First-principles data

We ran DFT-PBE on monoclinic In$_3$BN$_4$ (Pm, no. 6) (remark: doubtful: it includes the strain energy of another functional's geometry) and found that its formation energy is 0.17 eV/atom.
We ran PET-OMAD-S (machine-learned potential) on cubic Mo$_6$SnAs (Pm-3, no. 200) and found that its formation energy is -0.02 eV/atom.
When trigonal Pb$_2$CdI$_6$ (P3m1, no. 156) is calculated with rev-vdW-DF2, the formation energy is -0.91 eV/atom.
When trigonal Ag$_2$Ga$_2$SSe$_3$ (P3m1, no. 156) is calculated with PBE+D3(BJ), the formation energy is 0.00 eV/atom.
When ScGa2AlN4 (Cmm2) is calculated with DFT-PBE, the formation energy is -0.72 eV/atom.
We ran AM05 on hexagonal RhAl (P-6m2, no. 187) (remark: doubtful: it includes the strain energy of another functional's geometry) and found that its formation energy is -0.77 eV/atom. Experimentally, RhAl (Pm-3m) has a formation enthalpy of -212.7 kJ/mol (powder, direct synthesis calorimetry).
We ran DFT-PBE on rhombohedral Al$_2$NP (R3m, no. 160) and found that its formation energy is -0.67 eV/atom.
We ran DFT-PBEsol on monoclinic InGa$_2$Al$_3$N$_6$ (Cm, no. 8) and found that its formation energy is -0.93 eV/atom.